Simulation summary

| Crystal | Space group | System | observed | Theory | Remark | Volume [Å3/atom] |
|---|---|---|---|---|---|---|
| γ-Ge3N4 | Fd-3m | - | - | PBEsol+D3(BJ) | - | 9.8 |
| D022 VPd3 | I4/mmm, No. 139 | - | volume 14.34 Å³/atom (diffraction) | HISS | doubtful | 15.0 |
| CaZn2In | Fm-3m | - | - | r2SCAN meta-GGA | - | 20.3 |
| Sc2Te3 | C2/c, No. 15 | external pressure of 4 GPa | Sc2Te3 (Fddd) at ambient pressure: volume 29.41 Å³/atom (298 K, diffraction) | HSE06 hybrid DFT | - | 27.7 |